crystal, space group, functional, result, observed
Ru₂Si₂U, #139, DFT-HSE06, lattice constant a 4.156 Å; c 9.517 Å, "a = 4.124, c = 9.582 Å (ThCr2Si2 type)"
spinel Sn3N4, Fd-3m, DFT-HSE06, lattice constant a 8.999 Å, "a = 9.037 Å (powder, neutron diffraction)"
AlLa, #63, B3LYP, lattice constant a 9.584 Å; b 7.861 Å; c 5.885 Å, -
orthorhombic perovskite O₃ScSm, -, AM05, lattice constant a 5.746 Å; b 7.941 Å; c 5.487 Å, "a = 5.759, b = 7.963, c = 5.528 Å (orthorhombic perovskite, Pnma setting, powder X-ray diffraction, on the paper's own axes)"